Computed values

| compound | symmetry | system | method | remark | volume [Å³ per atom] | observed |
|---|---|---|---|---|---|---|
| Ga4AsP3 | I-42m | - | SevenNet-0 (machine-learned potential) | - | 21.5 | - |
| GaAl5PAs5 | P3m1 | - | MS2 | - | 22.5 | - |
| tetragonal BaRuAs | P4/nmm, No. 129 | +2% biaxial strain parallel to (001) | HSE06 | - | 29.7 | - |
| KIrS2 | R3m | -1.5% uniaxial strain along [0001] | LDA | - | 18.9 | - |
| trigonal HgBeZnTe₃ | P3m1, No. 156 | - | PBEsol | - | 28.0 | - |
| orthorhombic Cs₂P₂SO₅ | Imm2, No. 44 | - | PBEsol+D3(BJ) | - | 21.2 | - |
| trigonal Nb₂CuCS₂ | P3m1, No. 156 | - | r2SCAN | - | 14.7 | - |
| orthorhombic Cu₂CdSnSe₂Te₂ | Fmm2, No. 42 | - | HSE06 | - | 27.6 | - |
| monoclinic InWN₃ | P2₁/m, No. 11 | - | PET-MAD-S 1.6 (machine-learned potential) | - | 15.2 | - |
| trigonal NbZr₂SiC₄ | P3m1, No. 156 | - | MACE-MPA-0 (machine-learned potential) | - | 14.6 | - |
| orthorhombic CaCuZn₂Sn | Fmm2, No. 42 | - | r2SCAN | doubtful: it relaxed to a cell whose proportions differ from the given one's by over 8% | 19.9 | - |
| L12 TiPd₃ | Pm3̄m, No. 221 | - | PBEsol | - | 14.5 | volume = 13.94 Å³/atom (diffraction) |
| Ga4AlSb3As2 | Imm2 | - | r2SCAN | - | 26.4 | - |
| hexagonal BaLiP | P6₃/mmc, No. 194 | - | r2SCAN | - | 25.7 | - |
| 1T-HfSe₂ | P3̄m1, No. 164 | +1% [0001] uniaxial strain | rev-vdW-DF2 | - | 25.0 | - |
| YZrP2 | C2/m | - | r2SCAN | - | 20.4 | - |
| tetragonal Mg₃Pt₂Au | P4/mmm, No. 123 | - | HSE06 | - | 16.2 | - |
| orthorhombic WV₃C₄ | Amm2, No. 38 | - | r2SCAN | - | 11.7 | - |
| orthorhombic CaCu₂O₃ | Pmmn, No. 59 | - | r2SCAN | - | 12.2 | - |
| triclinic ordered AlSBr₀.₂₅Cl₀.₂₅I₀.₅ | P1, No. 1 | - | r2SCAN+D3(BJ) | - | 28.1 | - |
| monoclinic BaCO₃ | - | - | WC | - | 15.6 | BaCO3 (Pnma): volume = 15.19 Å³/atom (diffraction) |
| Ta2WMoSe8 | P3m1 | - | r2SCAN+rVV10 | - | 21.5 | - |
| LuN | F-43m | - | AM05 | - | 16.3 | LuN (Fm-3m): volume = 13.53 Å³/atom (diffraction) |
| orthorhombic Hf₄N₃O | Cmmm, No. 65 | - | HSE03+SOC | - | 11.6 | - |